{"compound": "Bi3AsS3 (010) surface", "space_group": "P21/m, #11", "system": "8.2 Å thin film", "method": "HISS", "calculated band gap [eV]": 1.1}
{"compound": "Mg2MnNi3", "space_group": "P63/mmc", "system": "(10-10) surface, 12.7 Å film", "method": "r²SCAN", "surface energy [J/m2]": 1.6}
{"compound": "Pb3ZnLa5", "space_group": "P63/mcm, #193", "method": "SevenNet-0 (machine-learned potential)", "volume [Å³/atom]": 33}
{"compound": "Zr4BN2", "space_group": "Cmcm", "system": "C substituting for N, 1 in 12", "method": "MGGAC", "density of states within about 0.4 eV of the Fermi level [states/eV per atom]": 0.397}
{"compound": "Mg2BaP2O8 (10-11) surface", "space_group": "P-3, #147", "system": "4.0 Å thin film", "method": "r²SCAN", "ionization energy [eV]": 6.7}
{"compound": "La2OSe2 (110) surface", "space_group": "Cmc21, #36", "system": "4.0 Å thin film", "method": "HSE06", "calculated band gap [eV]": 2.5}
{"compound": "ordered Cs1.5Rb0.5AgBi", "space_group": "Pm, #6", "system": "neutral Bi vacancy defect (site 2 of 2), 32-site supercell, all Δμ = 0 relative to the elemental phases", "method": "PBEsol", "formation energy [eV]": 2.3}
{"compound": "Sn6InAu5", "space_group": "P-3m1, #164", "system": "Sb substitutional on Sn (site 3 of 3), 1 in every 18 substituted", "method": "r²SCAN", "density of states within about 0.4 eV of the Fermi level [states/eV per atom]": 0.397}
{"compound": "Ga5RhZr3", "space_group": "P31m, #157", "system": "neutral Ga on the Zr site, supercell size: 27 atoms", "method": "r²SCAN", "density of states within about 0.4 eV of the Fermi level [states/eV per atom]": 0.398}
{"compound": "chalcopyrite SnZnAs2", "space_group": "I-42d, #122", "system": "Te substitutional on Zn, 1 in every 8 substituted", "method": "WC", "remark": "doubtful", "net spin moment of the cell [μB]": 0.211, "largest spin moment on one atom [μB]": 0.077}
{"compound": "PtFeHf4", "space_group": "P4/mcc, #124", "system": "Os substitutional on Fe, 1 in every 4 substituted", "method": "r²SCAN", "substitution energy [eV]": -1.1}
{"compound": "Cu2ThBa2S5", "space_group": "C2/m, #12", "system": "Mn substitutional on Cu, 1 in every 6 substituted", "measured": "undoped Cu2ThBa2S5 (C2/m): band gap = 1.86 eV (single crystal, single-crystal optical measurement)", "method": "PBEsol", "remark": "doubtful: the moment doesn't fit the electron count, so bands are partly filled on this k-mesh", "calculated widest gap near the Fermi level [eV]": 0.456, "calculated gap between filled and empty levels [eV]": 0.000}
{"compound": "PtZrSi", "space_group": "P63mc, #186", "system": "Fe substitutional on Pt, 1 in every 12 substituted", "method": "PBEsol", "substitution energy [eV]": 1.0}
{"compound": "V3WSe8", "system": "neutral Se vacancy defect (site 3 of 4) in a sheet, 36-site supercell, all Δμ = 0 relative to the elemental phases", "method": "r²SCAN", "remark": "doubtful: it includes the strain energy of another functional's geometry", "formation energy [eV]": 2.2}
{"compound": "InPd2Hf", "space_group": "P4/mmm, #123", "method": "r2SCAN+rVV10", "density of states within about 0.4 eV of the Fermi level [states/eV per atom]": 0.455}
{"compound": "Sc4PtNi3", "space_group": "R-3m", "system": "(11-20) surface, 11.2 Å film", "method": "r²SCAN", "surface energy [J/m2]": 1.4}
{"compound": "CdZnTe2", "space_group": "I-42d", "method": "PET-OMat-S (machine-learned potential)", "formation energy [eV/atom]": -0.5}
{"compound": "Au3Ni (110) surface", "space_group": "P4/mmm, #123", "system": "10.2 Å thin film", "method": "LDA", "remark": "doubtful: it includes the strain energy of another functional's geometry", "surface energy [J/m2]": 1.6}
{"compound": "Y2TaNbO8", "space_group": "Cm", "system": "V substituting for Ta, 1 in 4", "method": "vdW-DF-C09", "remark": "doubtful: it includes the strain energy of another functional's geometry", "substitution energy [eV]": 2.2}
{"compound": "Ca2PtGe3", "space_group": "P6/mmm", "method": "r²SCAN", "density of states within about 0.4 eV of the Fermi level [states/eV per atom]": 0.246}
{"compound": "In8As7Sb", "space_group": "I-42m", "system": "neutral As vacancy (site 2 of 3), 32-atom cell", "method": "r²SCAN", "mean outward shift of the defect site's first shell of neighbours [Å]": -0.210, "largest shift of a host atom [Å]": 0.265}
{"compound": "In5NiRh4", "space_group": "P4/mmm, #123", "system": "Pb substitutional on In (site 1 of 3), 1 in every 20 substituted", "method": "r²SCAN", "substitution energy [eV]": 1.5}
{"compound": "Al2BaTe4 (100) surface", "space_group": "P4/nbm, #125", "system": "8.4 Å thin film", "method": "HSE06", "mean distance to the nearest neighbour [Å]": 2.754, "distance between the film's outermost nuclei [Å]": 7.294, "shortest distance between two atoms [Å]": 2.613}
{"compound": "Pt3CoFe2", "space_group": "P2/m, #10", "method": "PBEsol", "calculated band gap [eV]": 0.0}